Computed values

[DFT-PBE] V6Fe16Si7 (space group Fm-3m): volume = 12 Å³ per atom
[MACE-MPA-0 (machine-learned potential)] Ba2Mn2Sb2O (space group P63/mmc, #194): volume = 29 Å³ per atom [experimental value: volume = 27.50 Å³/atom (diffraction)]
[SevenNet-l3i5+D3(BJ) (machine-learned potential)] InAlO3 (space group R3m, #160), uniaxial [0001] strain of +1.6%: volume = 11 Å³ per atom
[DFT-PBE] Mo5Ge3 (space group I4/mcm, #140), (001) biaxial strain, ε = +1.6%: volume = 16 Å³ per atom
[DFT-PBE] MgHfAs2 (space group I-42d): volume = 28 Å³ per atom
[GFN1-xTB (tight binding)] ordered AlP0.5As0.5 (space group R3m, #160), (0001) biaxial strain, ε = -2%: volume = 21 Å³ per atom
[EAM (force field)] FePt2Ni (space group P4/mmm, #123), (110) biaxial strain, ε = +2%: volume = 13 Å³ per atom
[SevenNet-l3i5 (machine-learned potential)] ordered In0.4Ga0.4Al0.2Sb (space group Imm2, #44), (001) biaxial strain, ε = -1.5%: volume = 32 Å³ per atom
[DFT-PBEsol] Mo3InTe3 (space group P63/m, #176), (11-20) biaxial strain, ε = +0.5%: volume = 25 Å³ per atom
[rev-vdW-DF2] SnPtS4 (space group P2/m): volume = 21 Å³ per atom
[SevenNet-0+D3(BJ) (machine-learned potential)] BC2N (space group Pmm2), -1.5% biaxial strain in the (100) plane: volume = 6 Å³ per atom
[DFT-PBEsol] tantalum phosphide (space group P-6m2, #187), (0001) biaxial strain, ε = +2.4%: volume = 16 Å³ per atom